{"formula": "defect chalcopyrite mercury gallium telluride", "sg": "No. 82", "xc": "r²SCANh, of the electrons alone, at long wavelengths", "optical anisotropy Δn": 0.029, "refractive index": 3.016}
{"formula": "CaB2O4", "sg": "Pbcn", "xc": "r²SCAN0, of the electrons alone, at long wavelengths", "optical anisotropy Δn": 0.116, "refractive index": 1.605}
{"formula": "Mg4ZnSe5", "sg": "R3m", "xc": "HSEsol, of the electrons alone, at long wavelengths", "optical anisotropy Δn": 0.025, "refractive index": 2.151}
{"formula": "GaCa₃N₃", "sg": "No. 176", "xc": "r²SCAN, of the electrons alone, at long wavelengths", "optical anisotropy Δn": 0.334, "refractive index": 2.414}
{"formula": "NbZrO₄", "sg": "No. 12", "xc": "r²SCANh, of the electrons alone, at long wavelengths", "optical anisotropy Δn": 0.407, "refractive index": 2.312}
{"formula": "chalcopyrite BeSiAs₂", "sg": "No. 122", "xc": "r²SCANh, of the electrons alone, at long wavelengths", "optical anisotropy Δn": 0.016, "refractive index": 3.025}
{"formula": "Cu2ZnSiTe3S", "sg": "Cm", "xc": "r²SCANh, of the electrons alone, at long wavelengths", "optical anisotropy Δn": 0.156, "refractive index": 2.943}
{"formula": "Nb₂CaO₄", "sg": "No. 57", "xc": "PBE0, of the electrons alone, at long wavelengths", "optical anisotropy Δn": 1.157, "refractive index": 2.754}
{"formula": "PaYTe₄", "sg": "No. 166", "xc": "r²SCANh, of the electrons alone, at long wavelengths", "optical anisotropy Δn": 0.081, "refractive index": 3.579}
{"formula": "Zr3TiSn4O12", "sg": "Pm", "xc": "r²SCANh, of the electrons alone, at long wavelengths", "optical anisotropy Δn": 0.136, "refractive index": 2.311}
{"formula": "Na2AlSn(PO4)3", "sg": "Cc", "xc": "PBE0, of the electrons alone, at long wavelengths", "optical anisotropy Δn": 0.014, "refractive index": 1.578}
{"formula": "Gd2W3O12", "sg": "Pbcn", "xc": "HSE06, on the structure from r²SCAN+U, of the electrons alone, at long wavelengths", "optical anisotropy Δn": 0.019, "refractive index": 1.609}
{"formula": "ZnCd₂Se₃", "sg": "No. 44", "xc": "HSEsol, of the electrons alone, at long wavelengths", "optical anisotropy Δn": 0.008, "refractive index": 2.495}
{"formula": "CsErSiS4", "sg": "P212121", "xc": "HSEsol, of the electrons alone, at long wavelengths", "optical anisotropy Δn": 0.195, "refractive index": 2.062}
{"formula": "ferric molybdate", "sg": "No. 60", "xc": "HSE06, on the structure from r²SCAN+U, of the electrons alone, at long wavelengths", "optical anisotropy Δn": 0.043, "refractive index": 1.899}
{"formula": "rutile magnesium fluoride", "sg": "No. 136", "xc": "r²SCAN, of the electrons alone, at long wavelengths", "optical anisotropy Δn": 0.012, "refractive index": 1.397, "measured": "size of the birefringence = 0.012 (single crystal, green light, optically positive), refractive index = 1.37 (infrared range)"}
{"formula": "half-Heusler SnPtZr", "xc": "HSEsol, of the electrons alone, at long wavelengths", "optical anisotropy Δn": 0.000, "refractive index": 3.805}
{"formula": "VSc₃O₆", "sg": "No. 148", "xc": "PBEsol+U, on the structure from r²SCAN, of the electrons alone, at long wavelengths", "optical anisotropy Δn": 0.023, "refractive index": 2.238}
{"formula": "Ni2In-type calcium fluoride", "xc": "r²SCAN, of the electrons alone, at long wavelengths", "optical anisotropy Δn": 0.058, "refractive index": 1.559, "measured": "CaF2 (Fm-3m): size of the birefringence = 0.0025 (evaporated film, from columnar microstructure, optic axis normal to film), refractive index = 1.42 (approximate, infrared)"}
{"formula": "ferropseudobrookite (iron dititanate)", "xc": "HSE06, on the structure from r²SCAN+U, of the electrons alone, at long wavelengths", "optical anisotropy Δn": 0.100, "refractive index": 2.250}
{"formula": "Sr2Si3O8", "sg": "P21/c", "xc": "r²SCAN0, of the electrons alone, at long wavelengths", "optical anisotropy Δn": 0.024, "refractive index": 1.576}
{"formula": "calcium gallate", "sg": "No. 14", "xc": "r²SCANh, of the electrons alone, at long wavelengths", "optical anisotropy Δn": 0.051, "refractive index": 1.767, "measured": "CaGa2O4 (phase not stated): refractive index = 1.778 (at 589 nm, greatest principal value)"}
{"formula": "Ruddlesden–Popper Sr3Ti2O7", "sg": "I4/mmm", "xc": "r²SCANh, of the electrons alone, at long wavelengths", "optical anisotropy Δn": 0.032, "refractive index": 2.147}
{"formula": "Ga₄Bi₂O₉", "sg": "No. 55", "xc": "r²SCAN, of the electrons alone, at long wavelengths", "optical anisotropy Δn": 0.059, "refractive index": 2.075, "measured": "refractive index = 2.089 (at 580 nm, least principal value, prism method)"}